Simulation summary

formula, space group, case, method, remark, ionisation energy [eV], expt.
(11-20)-oriented MgHgZn2S4 surface, P3m1, t_film = 3.9 Å, DFT (PBEsol), -, 6.18, -
Ga2TeSe, Cm, "sheet, 1 layer", HSE06@PBE, doubtful, 5.71, -
4H-SnS2, -, "2D form, 2L", HSEsol, -, 7.33, "SnS2 (P-3m1): ionisation energy 6.44 eV (single crystal, 300 K, slight surface contamination, possible band bending, XPS)"
(100)-oriented Ga6P5As surface, C2, t_film = 17.6 Å, DFT (PBE), -, 5.21, -
(100)-oriented ZrGeO4 surface, I-4m2, t_film = 3.9 Å, DFT (PBE), -, 7.73, -
(10-10)-oriented 2H-AlN surface, -, t_film = 13.5 Å, DFT (PBE), -, 5.65, "AlN (P63mc): ionisation energy 9.5 eV (air-exposed epitaxial film, unchanged after sputter and anneal, synchrotron ARUPS)"
(11-20)-oriented ordered Mg0.5Zn0.5Se surface, R3m, t_film = 8.1 Å, RPBE, -, 6.00, -
(100)-oriented ScYO3 surface, C2/m, t_film = 5.8 Å, RPBE, -, 5.51, -
(001)-oriented Pb3Se2Te surface, Immm, t_film = 13.2 Å, LAK, -, 4.77, -
(11-20)-oriented wurtzite AlAs surface, P6_3mc, t_film = 6.1 Å, DFT (r2SCAN), -, 5.70, AlAs (F-43m): ionisation energy 6 eV
(001)-oriented rutile GeO2 surface, P4_2/mnm, t_film = 7.2 Å, DFT (r2SCAN), -, 7.32, -
skippenite (Bi2Se2Te), -, "2D form, 3L", PBE+D3(BJ), -, 5.44, -
PbCdS2, R-3m, "(11-20) surface, 4.0 Å film", DFT (PBEsol), -, 5.14, -
(11-20)-oriented GeSi5 surface, P3m1, 7.8 Å thick hydrogen-passivated film, HSE06@PBE, -, 5.09, -
AuBr, P42/ncm, "sheet, 4 layers", rev-vdW-DF2, -, 5.49, -
BiSbSe3, R3m, "sheet, 3 layers", PBE+D3(BJ), doubtful, 5.26, -
(001)-oriented MgO surface, Fm-3m, t_film = 6.3 Å, DFT (r2SCAN), -, 5.45, MgO (Fm-3m): ionisation energy 6.7 eV (MIES)
Sb2Se3, Pnma, "2D form, 3L", PBE+D3(BJ), -, 4.97, "Sb2Se3 (orthorhombic, Pbnm setting, Pnma): ionisation energy 5.13 eV ((100) face, XPS valence band edge and secondary electron cut-off)"
(11-20)-oriented BaSrCuO2Br surface, R3m, t_film = 4.1 Å, hybrid DFT (HSE06), -, 4.16, -
GaGeTe, R-3m, "2D form, 2L", r2SCAN+D3(BJ), -, 4.85, -
MgSn3O4, Pmm2, "2D form, 2L", revTPSS, doubtful, 4.90, -
Sb2SeTe2, R3m, "2D form, layer count 1", DFT-LDA, doubtful, 5.15, -
SnPtS4, C2/m, "2D form, 2L", PBE+D3(BJ), -, 6.02, -
Si2As2O, Cmc21, "(010) surface, 12.6 Å film", DFT (PBEsol), -, 5.04, -
ordered Sc0.5In0.5N, -, "(010) surface slab, thickness t ≈ 9 Å", DFT (PBEsol), -, 4.19, -
In5PAs4, I-4, "(100) surface, 19.1 Å film", DFT (PBEsol), -, 4.43, -
NaBiSe2, R3m, "(11-20) surface, 7.4 Å film", DFT (PBEsol), -, 5.15, -
InBP2, R3m, "(11-20) surface, 5.5 Å film", rev-vdW-DF2, -, 4.40, -
GaAl2As3, -, "(100) surface slab, thickness ≈ 10 Å, indexed as {110} in the underlying cubic cell", DFT (r2SCAN), -, 5.49, -
(100)-oriented InGaAl2N4 surface, I-4, t_film = 11.3 Å, DFT-LDA, -, 4.97, -
(010)-oriented Y2Hf2O7 surface, C2/m, t_film = 9.4 Å, DFT (r2SCAN), -, 5.94, -
InGa2As2Bi, P3m1, "(11-20) surface, 4.3 Å film", DFT (PBEsol), -, 4.88, -